DFT results

CoPt$_{2}$Ni (P2/m, #10) (+1.2% biaxial strain parallel to (001)) was studied in r²SCAN (remark: without LO-TO splitting), where its highest-frequency Γ mode without LO–TO splitting equals 240 cm⁻¹. ZrWNb$_{2}$ (Fm$\bar{3}$m, #225) was studied in rSCAN, where its density of electronic states g(E) within roughly 0.2 eV on either side of the Fermi level equals 1.344 states/eV per atom and its average Fermi velocity equals 4.957 10⁵ m/s. Ti$_{2}$ZnSn (I$\bar{4}$m2, #119) was studied in GGA-PBEsol, where its (ρλ)_avg over directions equals 26.44 10⁻¹⁶ Ω m², its bulk resistivity × MFP, basal plane equals 31.36 10⁻¹⁶ Ω m², its ρλ figure of merit for c-axis transport equals 20.13 10⁻¹⁶ Ω m² and its ν (Hill average) equals 0.347. Zr$_{2}$AuC (P6$_{3}$/mmc, #194) was studied in TM, where its density of electronic states g(E) within roughly 0.2 eV on either side of the Fermi level equals 0.862 states/eV per atom. Within GGA-PBEsol, TiNbIr$_{6}$ (P4/mmm, #123) is found to have a density of electronic states g(E) within roughly 0.2 eV on either side of the Fermi level of 0.515 states/eV per atom, a VRH shear modulus G of 208.8 GPa, a polycrystalline Young's modulus (Hill) of 518.9 GPa, an elastic constant C$_{11}$ of 530.7 GPa, an elastic constant C$_{12}$ of 239.0 GPa and an elastic constant C$_{13}$ of 238.7 GPa. Within r²SCAN, In$_{5}$Ga$_{2}$P$_{5}$As$_{2}$ (R3m, #160) (+1.5% biaxial strain parallel to (0001)) (remark: without LO-TO splitting) is found to have a highest-frequency Γ mode without LO–TO splitting of 361 cm⁻¹. Within GGA-PBEsol, In$_{3}$AlAs$_{2}$Bi$_{2}$ (Fmm2, #42) is found to have a density of electronic states g(E) within roughly 0.2 eV on either side of the Fermi level of 0.032 states/eV per atom. Mg$_{2}$La$_{3}$Sn (Cmmm, #65) was studied in SG4, where its density of electronic states g(E) within roughly 0.2 eV on either side of the Fermi level equals 0.937 states/eV per atom. MgZnLa$_{4}$N$_{4}$ (Cmmm, #65) was studied in PET-OMAD-S (machine-learned potential), where its heat of formation equals -0.98 eV per atom. LaMn$_{2}$Ga$_{2}$C (P4/mmm, #123) was studied in GGA-PBEsol, where its magnetization M equals 0.23 μB per atom. Within LDA, YCN2F (Cmcm) is found to have an effective mass of electrons of 0.52 m₀. Within r²SCAN, BaIrAsO6 (P312) is found to have a magnetization M of 0.22 μB per atom. Within r²SCAN, Zr$_{6}$GaSb (Pm$\bar{3}$, #200) is found to have a heat of formation of -0.40 eV per atom. Zn$_{3}$Ga$_{3}$Si$_{2}$TaO$_{14}$ (P321, #150) was studied in r2SCAN+D3(BJ), where its heat of formation equals -2.29 eV per atom. Ba$_{2}$Mg$_{2}$AlGa$_{5}$ (C222, #21) was studied in r2SCAN+D3(BJ)-ATM, where its calculated bandgap energy equals 0.00 eV. Ca$_{3}$SnSe$_{4}$ (P4/mmm, #123) (-1.6% biaxial strain parallel to (001)) was studied in HSE, where its lattice strain Δd/d$_{0}$ of the (001) planes equals 0.525 %. NbTiGe (I4/mmm, #139) was studied in SevenNet-l3i5 (machine-learned potential), where its lowest optical phonon frequency at Γ (imaginary shown as negative) equals 101.5 cm⁻¹. Within GGA-PBEsol, YFe$_{2}$Ga$_{2}$C (P4/mmm, #123) (remark: without LO-TO splitting) is found to have a highest-frequency Γ mode without LO–TO splitting of 554 cm⁻¹. CaSr$_{4}$ (R$\bar{3}$m, #166) (same cell size and shape as BaSr$_{4}$) was studied in r2SCAN+SOC, where its calculated bandgap energy equals 0.00 eV. Within PET-MAD-S 1.6 (machine-learned potential), SnSiO$_{4}$ (I$\bar{4}$, #82) is found to have an average volume per atom of 18.1 Å3/atom. Pd$_{2}$AgSn (Fm$\bar{3}$m, #225) was studied in r²SCAN, where its heat of formation equals -0.38 eV per atom. Ca$_{2}$PtSe (R$\bar{3}$m, #166) was studied in GW (G0W0 from r2SCAN), where its calculated direct band gap equals 1.577 eV. Within PET-OMat-S+D3(BJ) (machine-learned potential), SrZnAsI (R$\bar{3}$m, #166) is found to have a lowest optical phonon frequency at Γ (imaginary shown as negative) of 28.03 cm⁻¹. TiN (+2.4% biaxial strain parallel to (111)) was studied in GGA-PBEsol, where its average volume per atom equals 9.6 Å3/atom. When unstrained TiN (Fm-3m) is measured, the volume is 9.51 Å³/atom (diffraction). Within rVV10, TeSe3O8 (Ama2) is found to have a highest Γ-point phonon frequency of the simulation cell of 834.3 cm⁻¹. Within GGA-PBEsol, K$_{2}$SeI$_{4}$ (I4/mmm, #139) is found to have an elastic constant C$_{13}$ of 3.97 GPa, an elastic constant C$_{33}$ of 15.38 GPa, an elastic constant C$_{44}$ of 3.98 GPa, a ν (Hill average) of 0.272, a longitudinal wave velocity of the polycrystalline aggregate of 2.105 km/s and a polycrystalline transverse sound velocity of 1.178 km/s. Within PET-OMat-S (machine-learned potential), Sc$_{2}$PtAg (P4/mmm, #123) is found to have an elastic constant C$_{44}$ of 44.33 GPa, a ν (Hill average) of 0.339, a longitudinal wave velocity of the polycrystalline aggregate of 4.133 km/s, a polycrystalline transverse sound velocity of 2.040 km/s and a θ$_{D}$ from the mean sound velocity of 254.3 K. Within r²SCAN, Y$_{3}$CuSnS$_{7}$ (P6$_{3}$, #173) (+2% biaxial strain parallel to (0001)) is found to have a lattice strain Δd/d$_{0}$ of the (0001) planes of -2.525 %. Within v2-sregTM, Cd2Zn3S2Se3 (Imm2) (-2.25% uniaxial strain along [010], other dimensions held) is found to have a calculated bandgap energy of 1.38 eV. Within LDA, Y$_{2}$PdAg (P4/mmm, #123) (+1% biaxial strain parallel to (110)) (remark: doubtful) is found to have an average Fermi velocity of 4.623 10⁵ m/s. MgZr$_{2}$Rh (P4mm, #99) (under an applied pressure of 4.5 GPa) was studied in HISS, where its average volume per atom equals 18.8 Å3/atom. BaSrBiI (R3m, #160) was studied in HISS, where its calculated bandgap energy equals 1.71 eV.